Computed values

Measurements on ClTl (Pm-3m) find a volume of 29.68 Å³/atom (diffraction). At the DFT-LDA level, B1 ClTl shows an atomic volume of 30.2 A^3/atom.
According to PET-OMAD-S (machine-learned potential), GaLi<sub>2</sub>Pd [F-43m] has an atomic volume of 13.6 A^3/atom.
In experiments on unstrained Ti (P63/mmc), the volume is 17.64 Å³/atom (diffraction). At the spline MEAM (force field) level, alpha-Ti [P63/mmc] (-3.6% biaxial strain in the (0001) plane) shows an atomic volume of 16.7 A^3/atom.
In the lab, AlN (P63mc) shows a volume of 10.43 Å³/atom (diffraction). According to GGA-PBEsol, wurtzite AlN [P63mc] has an atomic volume of 10.5 A^3/atom.
According to GGA-PBEsol, PTa [I4<sub>1</sub>md] (at a pressure of 4 GPa) has an atomic volume of 15.2 A^3/atom.
Experiment gives unstrained Pd3Ti (Pm-3m) a volume of 13.94 Å³/atom (diffraction). According to vdW-DF-cx, L12 Pd<sub>3</sub>Ti (uniaxial strain ε = +0.8% along [001]) has an atomic volume of 14.5 A^3/atom.
As measured, CdIn2Te4 (I-4) has a volume of 34.10 Å³/atom (diffraction). According to PET-OMAD-S (machine-learned potential), defect chalcopyrite CdIn<sub>2</sub>Te<sub>4</sub> has an atomic volume of 34.4 A^3/atom.
At the DFT-LDA level, gamma-TiAl [P4/mmm] shows an atomic volume of 15.4 A^3/atom.
At the r2SCAN meta-GGA level, N<sub>2</sub>NbTi [P-6m2] shows an atomic volume of 10.1 A^3/atom.
In the lab, BaTe (Fm-3m) shows a volume of 42.62 Å³/atom (diffraction). According to GGA-PBEsol, rock-salt BaTe has an atomic volume of 41.8 A^3/atom.
Measurements on CuSn (P63/mmc) find a volume of 19.33 Å³/atom (diffraction). At the PBE+D3(BJ)+SOC level, NiAs-type CuSn shows an atomic volume of 18.4 A^3/atom.
Experimentally, NiSb (P63/mmc) has a volume of 17.28 Å³/atom (diffraction). At the vdW-DF2 level, NiAs-type NiSb shows an atomic volume of 20.2 A^3/atom.
Measurements on CdGa2S4 (I-4) at ambient pressure find a volume of 22.37 Å³/atom (diffraction). According to DFT-LDA, defect chalcopyrite CdGa<sub>2</sub>S<sub>4</sub> (at a pressure of 1.5 GPa) has an atomic volume of 20.6 A^3/atom.
As measured, OZn (P63mc) at ambient pressure has a volume of 11.90 Å³/atom (293 K, diffraction). At the DFT-LDA level, OZn (at a pressure of 8 GPa) shows an atomic volume of 10.7 A^3/atom.
As measured, AgLa (Pm-3m) has a volume of 26.58 Å³/atom (diffraction). At the GGA-PBEsol level, AgLa [Pm-3m] shows an atomic volume of 26.4 A^3/atom.
Experimentally, CaS (Fm-3m) at ambient pressure has a volume of 23.03 Å³/atom (diffraction). At the GGA-PBEsol level, NaCl-type CaS (at a pressure of 2 GPa) shows an atomic volume of 21.7 A^3/atom.
Experimentally, MoP (P-6m2) at ambient pressure has a volume of 14.35 Å³/atom (diffraction). According to DFT-LDA, MoP [P-6m2] (at 16 GPa) has an atomic volume of 13.2 A^3/atom.
At the DFT-LDA level, AlCu<sub>2</sub>InTe<sub>4</sub> [I-4] shows an atomic volume of 27.3 A^3/atom.
Measurements on unstrained Na (Im-3m) find a volume of 37.98 Å³/atom (78 K, diffraction). According to vdW-DF2, body-centered cubic Na (biaxially strained by -0.5% in the (110) plane) has an atomic volume of 35.4 A^3/atom.
At the rSCAN level, MoNiTiW [F-43m] shows an atomic volume of 14.4 A^3/atom.
Measurements on AgY (Pm-3m) find a volume of 23.70 Å³/atom (diffraction). At the DFT-LDA level, AgY [R-3m] shows an atomic volume of 22.1 A^3/atom.
According to r2SCAN meta-GGA, AgMo<sub>3</sub> [Pm-3n] has an atomic volume of 15.8 A^3/atom.
When HgNa2O2 (I4/mmm) is measured, the volume is 15.58 Å³/atom (diffraction). At the r2SCAN meta-GGA level, HgNa<sub>2</sub>O<sub>2</sub> [I4/mmm] shows an atomic volume of 15.3 A^3/atom.
Measurements on unstrained CLi (Immm) find a volume of 11.99 Å³/atom (diffraction). According to GGA-PBEsol, CLi [Immm] (biaxially strained by +1.6% in the (001) plane) has an atomic volume of 11.7 A^3/atom.
According to PET-MAD-S 1.6 (machine-learned potential), AlBP<sub>2</sub> [R3m] (uniaxial strain ε = +1.6% along [0001]) has an atomic volume of 16.1 A^3/atom.
Measurements on PtV3 (Pm-3n) find a volume of 13.95 Å³/atom (diffraction). According to r2SCAN meta-GGA, A15 PtV<sub>3</sub> [Pm-3n] has an atomic volume of 13.7 A^3/atom.
At the MEAM (force field) level, L11 CuPt [R-3m] shows an atomic volume of 13.8 A^3/atom.
According to r2SCAN meta-GGA, B2 MoW [Pm-3m] has an atomic volume of 15.8 A^3/atom.
Experiment gives KI (Fm-3m) a volume of 43.78 Å³/atom (diffraction). At the PET-OMAD-S (machine-learned potential) level, KI [Fm-3m] shows an atomic volume of 43.0 A^3/atom.
As measured, Ir (Fm-3m) has a volume of 14.15 Å³/atom (diffraction). At the MEAM (force field) level, Ir shows an atomic volume of 14.2 A^3/atom.
According to r2SCAN meta-GGA, SiTa<sub>2</sub> [I4/mcm] has an atomic volume of 16.0 A^3/atom.
According to DFT-LDA, antifluorite GeMg<sub>2</sub> has an atomic volume of 20.9 A^3/atom.